Formula & Symmetry & System & Theory & Result & measured \\
\hline
BaPd & Cmcm & (010) surface & r²SCAN & work function 2.05 eV & - \\
chalcopyrite zinc germanium phosphide & - & - & HSE06+D3 & theoretical least direct gap 1.97 eV; density 4.28 g/cm³; energy above competing phases -50 meV/atom & smallest direct gap = 2.34 eV (chalcopyrite, 298 K, at Gamma), density = 4.17 g/cm³ (chalcopyrite) \\
post-perovskite CaPtO3 & - & - & HSE06 & theoretical least direct gap 3.24 eV & - \\
hexagonal Cs6Hg4Cd & P63mc & - & r2SCAN+rVV10 & width of the clear window above the lowest plasmon 0.00 eV; width of the hyperbolic range of photon energy 0.00 eV; chroma C* 8; lightness L* 65; redness a* -7; yellowness b* 4 & - \\
MnNi5As & P4/mmm & - & r²SCAN & shear modulus 74 GPa; Young's modulus 195 GPa & - \\
mullite-type Bi2Al4O9 & - & temperature: 300 & PBEsol & lattice thermal conductivity along c at 300 K by the Boltzmann equation in PBEsol 6.66 W/(m K) & - \\
rhombohedral magnesium orthotellurate & R-3 & - & r²SCAN & theoretical least direct gap 4.30 eV & - \\
orthorhombic In2HfO5 & Pnma & temperature: 300, mass of: Hf, mass: 47.9 & Boltzmann equation in r2SCAN, with Hf's mass set to 47.9 & share of the lattice thermal conductivity that is tunnelling between modes at 300 K by the Boltzmann equation in r2SCAN, with one element's mass changed 29.46 %; share of the heat-carrying phonons' scattering that is by four-phonon collisions at 300 K by the Boltzmann equation in r2SCAN, with one element's mass changed 9.9 %; free path beyond which half of the heat is carried at 300 K by the Boltzmann equation in r2SCAN, with one element's mass changed 15.5 nm; lattice thermal conductivity along a at 300 K by the Boltzmann equation in r2SCAN, with one element's mass changed 2.92 W/(m K); lattice thermal conductivity along b at 300 K by the Boltzmann equation in r2SCAN, with one element's mass changed 2.87 W/(m K); lattice thermal conductivity along c at 300 K by the Boltzmann equation in r2SCAN, with one element's mass changed 2.21 W/(m K) & - \\
CaBeO2 & P212121 & (210) surface & r²SCAN & surface energy 0.89 J/m² & - \\
tetragonal Cu2MgSnTe4 & I-42m & - & Boltzmann equation in the hybrid HSE06 & share of the lattice thermal conductivity that is tunnelling between modes at 300 K by the Boltzmann equation in HSE06 1.13 %; ratio of the best direction's lattice thermal conductivity to the worst's at 300 K by the Boltzmann equation in HSE06 1.15; lattice thermal conductivity in its worst direction at 300 K by the Boltzmann equation in HSE06 5.02 W/(m K); mean width of the phonons, as a share of their frequency, at 300 K by the Boltzmann equation in HSE06 1.54 %; mean lattice thermal conductivity in HSE06 at 300 K 5.5 W/(m K) & - \\
cubic chromium monosilicide & P213 & NM calculation & r²SCAN & formation energy -0.12 eV per atom & CrSi (P213): formation enthalpy = -53.3 kJ/mol (298 K, Knudsen effusion mass spectrometry) \\
orthorhombic potassium metagallate & Ima2 & - & r²SCAN & volume 15.4 Å³ per atom & KGaO2 (Pbca): volume = 15.07 Å³/atom (diffraction) \\
orthorhombic Cr3B4 & Immm & NM calculation & r²SCAN & density 6.02 g/cm³; cohesive energy 5.39 eV/atom; states at Fermi level 0.581 per eV per atom & Cr3B4 (Immm): density = 5.76 g/cm³ (theoretical density) \\
orthorhombic BaSI & Immm & - & r2SCAN+rVV10 & theoretical band gap 2.57 eV & - \\
monoclinic Sn4SiS6 & Cc & - & r2SCAN+rVV10 & density 4.05 g/cm³; cohesive energy 3.89 eV/atom & - \\
anti-NiAs-type rhodium monoboride & - & - & r²SCAN & root-mean-square Fermi velocity 8.42 10⁵ m/s; plasma frequency along a 4.62 eV; plasma frequency along b 4.62 eV; plasma frequency along c 5.26 eV & - \\